Cu$_3$VTe$_4$ (copper vanadium telluride) in Fmm2, no. 42 by DFT-HSE06 -> theoretical least direct gap 1.08 eV
Ca$_4$MnO$_5$ in C2/m, no. 12, double counting: following, kelvin: 600 by PBEsol+DMFT at 600 K, paramagnetic -> gap of the paramagnet by DMFT 4.6 eV, paramagnet's largest lasting local moment along one axis by DMFT 4.9 μB, largest instantaneous local moment along one axis by DMFT 4.88 μB
NaBeN in Cmce by DFT-r2SCAN -> theoretical band gap 1.7 eV
Li$_7$Sn$_2$ in Cmmm, no. 65 by DFT-PBE -> volume 18 Å³ per atom; vs lab value: volume 17.84 Å³/atom (diffraction)
Ca$_3$Ni$_4$Ga$_4$ in I$\bar{4}$3m, no. 217 by DFT-PBE -> volume 18 Å³ per atom
FeF$_4$ (iron(IV) fluoride) in R$\bar{3}$, no. 148 by DFT-PBE -> formation energy -1.9 eV per atom
Ba$_2$ScUO$_6$ in Fm$\bar{3}$m, no. 225 by DFT-r2SCAN -> volume 15 Å³ per atom
CrF2 in Im-3m by r2SCAN+U -> largest atomic moment 2.99 μB, magnetisation 0.00 T, lead of parallel spins over the best other order -37 meV per magnetic atom; vs lab value: CrF2 (P21/c): ordered moment 3.6 μB (for Cr, give or take 0.2, at 1.9 K, by neutron diffraction, on a powder)
ErPd₂Sn in Fm3̄m, #225 by DFT-PBE -> density 10.73 g/cm³, energy above competing phases -30 meV/atom, states at Fermi level 0.47 per eV per atom
Pr$_2$Si$_4$N$_7$ in F$\bar{4}$3m, no. 216 by DFT-PBE -> volume 13 Å³ per atom
La$_2$In$_3$Sn$_3$ in Pmmm, no. 47 by DFT-PBE -> magnetic moment 0.0 μB per atom
Rb3Cr4O12 in R3 by r2SCAN+U -> volume 17 Å³ per atom